[PBE] cubic perovskite KCaF3: theoretical direct band gap = 6.300 eV; vs measured: KCaF3 (Pnma): band gap 10.86 eV
[r2SCAN+D3(BJ)] HfSnSSe3 in P3m1, +1% biaxial strain in the (0001) plane: lattice strain Δd/d0 of the (0001) planes = -0.609 %
[LAK] Sc2OSeTe in Cm (remark: doubtful: the cells may differ in a second way, such as a distortion that only some of them made, so their differences needn't come from the stated change): near-Fermi-level density of states (DOS, window half-width ≈ 0.4 eV) = 0.086 states/eV per atom
[LDA] MnNiP in P-62m: theoretical Eg = 0.00 eV
[PET-MAD-S 1.6 (machine-learned potential)] V3B4 in Immm, -2% biaxial strain in the (010) plane: volume = 8.2 Å³ per atom; vs measured: unstrained V3B4 (Immm): volume 8.62 Å³/atom (295 K, diffraction)
[PBE] HfNb3O8 in Pmmm: volume = 12.3 Å³ per atom
[PBE] α-BiF3: volume = 12.1 Å³ per atom; vs measured: volume 12.09 Å³/atom (295 K, diffraction)
[PBE+U] CuSeO4 in Cmcm: theoretical Eg = 0.81 eV
[PET-OMAD-S (machine-learned potential)] ordered GaAs0.6Sb0.4 in Cm, -0.75% biaxial strain in the (001) plane: volume = 24.7 Å³ per atom
[r²SCAN] NaYZr2O6 in Amm2 (remark: doubtful: it includes the strain energy of another functional's geometry): E_f = -3.41 eV/atom
[r²SCAN] La3Tl in Pm-3m, +2.4% biaxial strain in the (001) plane, other dimensions held: near-Fermi-level density of states (DOS, window half-width ≈ 0.2 eV) = 1.367 states/eV per atom, average Fermi velocity = 2.755 10⁵ m/s, E(ε) − E(0) = 9.519 meV per atom, mean in-plane stress (negative in compression) = 1.889 GPa
[PBEsol] ordered Si0.5Sn0.5 in Cm (remark: doubtful: it includes the strain energy of another functional's geometry): E_f = 0.16 eV/atom
[optB88-vdW] WReSe4 in P2_1/m, at 2 GPa: volume = 20.8 Å³ per atom
[PBE] HfPtSe3Te, sheet (remark: doubtful): near-Fermi-level density of states (DOS, window half-width ≈ 0.2 eV) = 0.152 states/eV per atom
[rigid-ion Morse (force field)] ordered Ge0.5Si0.5O2 in I4_1md, +2.25% uniaxial strain along [001]: E(ε) − E(0) = 5.806 meV per atom, uniaxial stress σ (positive in tension) = 8.979 GPa
[PBE] HgCd4S4Se in I-4m2: theoretical direct band gap = 0.735 eV